Simulation summary

compound; symmetry; system; method; remark; result; measured
BaLaPd2As2; P-3m1; neutral Pd vacancy, 24-atom cell, from the pure elements; MS-B86bl; doubtful: it includes the strain energy of another functional's geometry; E_f 1.13 eV; -
LiAlSi2O6(001) surface; C2/c; 7.4 Å thick layer; GGA-PBEsol; -; EA 3.19 eV; -
MoCuAl2; P4/mmm; neutral Mo-site vacancy (VMo), 32 atoms/cell; HSE; -; "density of states within about 0.4 eV of the Fermi energy 0.249 states/eV per atom; spin polarization P close to the Fermi level 21.16 %; max. atomic spin moment ms 0.686 Bohr magnetons"; -
In2Al2BAs3P2; Cm; -; HSE; -; cell volume per atom 21.6 Å3/atom; -
Sr2CaBN3; P4/mmm; -; HSE; -; "unit-cell parameter a 3.704 Å; unit-cell parameter c 8.446 Å; volumetric mass density 3.842 g/cm3; nearest-neighbor distance averaged over all atoms 1.975 Å; min. internuclear distance 1.344 Å"; -
NbPt6Ni2(100) surface; C2/m; 16.5 Å thick layer; HSE; doubtful: it includes the strain energy of another functional's geometry; E_surf 1.86 J/m2; -
Ag2TlAsS4(100) surface; I222; 10.0 Å thick layer; HISS; doubtful: it includes the strain energy of another functional's geometry; E_surf 0.19 J/m2; -
D019 Fe3Sn; -; Mg at the Sn position (MgSn), 1/6 substitution; PBEsol+DMFT; -; "maximum long-time d-shell magnetic moment in the paramagnetic phase 1.997 Bohr magnetons; maximum short-time (τ = 0) d-shell moment 2.432 Bohr magnetons"; -
Ca4Au5In; P4/mmm; -; vdW-DF; -; density of states within about 0.4 eV of the Fermi energy 0.544 states/eV per atom; -
breyite (CaSiO3); P-1; Ag substituting for Ca (site 1 of 3), 1 in 6; DD-PBE0; doubtful; calculated maximum gap around the Fermi energy 4.152 eV; -
CsIF; I4/mmm; -; GGA-PBEsol; -; K0 18 GPa; -
PbSnSSe(010) surface; P21/m; 4.2 Å thick layer; r²SCAN; -; EA 3.28 eV; -
CsRbAuP(010) surface; Ama2; 19.0 Å thick layer; GGA-PBEsol; -; E_vac − E_VBM 2.00 eV; -
CoPt4Ni; P4/mmm; (110) surface, 5.7 Å film; GGA-PBEsol; -; "nearest-neighbor distance averaged over all atoms 2.551 Å; slab thickness between the outermost nuclei 3.756 Å; min. internuclear distance 2.509 Å"; -
CaFeC; P4/nmm; -; HSE; -; calculated Eg 0.00 eV; -
YAsSe; Pnma; -; WC; doubtful: it includes the strain energy of another functional's geometry; formation energy -1.52 eV per atom; -
Mg2Zn2Al; P4/mbm; (100) surface, 9.9 Å film; GGA-PBEsol; -; workfunction 3.63 eV; -
Ti2NiAl3; -; (10-10) film, about 9 Å thick (on the ordered crystal's own axes), with Si for the outermost Al; HSE12; -; "density of states within about 0.2 eV of the Fermi energy 0.227 states/eV per atom; spin polarization P close to the Fermi level -20.19 %; max. atomic spin moment ms 1.078 Bohr magnetons"; -
Ti4AlSiC2; P-6m2; -; r²SCAN; -; cell volume per atom 13.4 Å3/atom; -
Zn3SSeTe; Imm2; -; PET-OMat-S (machine-learned potential); without LO-TO splitting; top zone-centre optical mode 266 cm-1; -
CoFCl; P21/m; freestanding sheet, 1-layer slab; HSE; -; max. atomic spin moment ms 2.688 Bohr magnetons; -
ordered Y3LiCu5Sn1.5Ge4.5; P1; near configuration; vdW-DF2; doubtful: it includes the strain energy of another functional's geometry; energy change ΔE on forming the pair from isolated defects -0.030 eV; -
ZrFeSb(11-20) surface; P63mc; 10.8 Å thick layer; r2SCAN+rVV10; -; E_surf 1.57 J/m2; -
La4YGa5; P4/mmm; -; GGA-PBEsol; -; K0 61 GPa; -
Hf2ZrSnSe8; P3m1; Sb substituting for Se (site 2 of 8), 1 in 24; PET-MAD-S 1.6 (machine-learned potential); doubtful: it includes the strain energy of another functional's geometry; energy of substitution 2.65 eV; -
AlB2-type MnB2; P6/mmm; -; r²SCAN; not the ground state; "density of states within about 0.4 eV of the Fermi energy 0.405 states/eV per atom; spin polarization P close to the Fermi level 42.76 %; max. atomic spin moment ms 2.896 Bohr magnetons"; ordered moment 2.6 μB (powder, for Mn, neutron diffraction)
Co2Al5; P63/mmc; Ru at the Co position (RuCo) (12-fold site), 1/8 substitution; LDA; doubtful: it includes the strain energy of another functional's geometry; energy of substitution -0.20 eV; -
IrAlF6; R-3; neutral Al-site vacancy (VAl), 32-atom cell, chemical potentials of the pure elements; r2SCAN+D3(BJ); -; E_f 10.69 eV; -
BaSr2Pd2(100) surface; Cmc21; 6.7 Å thick layer; HSE; -; density of states within about 0.2 eV of the Fermi energy 0.600 states/eV per atom; -
B2NP; Pmn21; -; HISS; doubtful; conduction-band effective mass 0.36 m_0; -
ordered In0.25Ga0.75Te0.5S0.5; Cm; -; HSE06+D3; -; "unit-cell parameter a 6.733 Å; unit-cell parameter b 3.892 Å; unit-cell parameter c 16.67 Å; volumetric mass density 4.890 g/cm3; nearest-neighbor distance averaged over all atoms 2.517 Å; mean interatomic distance between gallium and its 4 nearest neighbouring atoms 2.493 Å"; -
SrAuIn3; Fmm2; -; r²SCAN; -; cell volume per atom 26.4 Å3/atom; -